Calculated properties

PbZr₂O₆ (space group P-31m, no. 162) | r2SCAN | enthalpy of formation: -2.67 eV atom⁻¹
Cu₂BeGeS₄ (space group I-42m, no. 121) | Boltzmann equation in the hybrid HSE06 | HSE06 BTE fraction of phonon thermal conductivity arising from intermode tunneling at 300 K: 1.79 % | lattice thermal conductivity anisotropy ratio κ_max/κ_min at 300 K (BTE, HSE06): 1.09 | smallest eigenvalue of κ_lat (HSE06, phonon BTE, T = 300 K): 8.12 W/m·K | mean ratio of phonon linewidth to phonon frequency at 300 K from the Boltzmann equation with HSE06 force constants: 2.25 % | directionally averaged HSE06 κL at 300 K: 8.59 W/m·K
Ag₄HgGe₂S₇ (space group Cc, no. 9) | HSE06 | magnetic moment per atom: 0.00 μB/atom
SrSnTeO₆ (space group P312, no. 149) | r2SCAN | static dielectric constant κ: 8.7
ZnHPO₄·H₂O (space group P-1, no. 2) | r²SCAN+rVV10 | theoretical density: 3.18 g/cm^3 | E_hull (compound itself excluded from the hull): -1 meV atom⁻¹ | cohesive energy per atom: 4.37 eV atom⁻¹
Gd₃Si₂O₈Br (space group Ima2, no. 46) | r²SCAN with the gap of HSE06, with independent particles | 193 nm k value of the film: 0.05 | refractive index n of the film at 193 nm: 2.17
sapphire (Al₂O₃) | strained cells' levels (r²SCAN, without spin-orbit coupling) | hole deformation potential Ξh: 2.5 eV
LaFeGe3 (space group I4mm), (111) surface | r2SCAN | E_surf: 1.07 J/m²
Nb₃Ga₂(310) surface (space group P4/mbm, no. 127) | r2SCAN | E_surf: 2.40 J/m²
YBCO (Ba2YCu3O7) | r²SCAN+rVV10 | mean atomic volume: 13.1 Å³ per atom [expt.: volume 13.24 Å³/atom (diffraction)]
ordered Mg₀.₅Cd₀.₅S (space group P-4m2, no. 115) | r²SCAN+rVV10 | theoretical density: 3.52 g/cm^3 | E_hull (compound itself excluded from the hull): 31 meV atom⁻¹ | cohesive energy per atom: 3.54 eV atom⁻¹
AgInGeSe4 (space group I-4) | Boltzmann equation in r²SCAN+rVV10 | off-diagonal fraction κOD/κL at 300 K (BTE, r2SCAN): 2.72 % | κL anisotropy (max/min) at 300 K from the r²SCAN phonon BTE: 1.10 | κ_lat along the lowest-conductivity axis (T = 300 K, BTE, r²SCAN): 2.14 W/m·K | average frequency-normalised phonon linewidth at 300 K (Boltzmann transport, r2SCAN): 1.91 % | lattice thermal conductivity (κxx + κyy + κzz)/3 at 300 K (r2SCAN, BTE): 2.28 W/m·K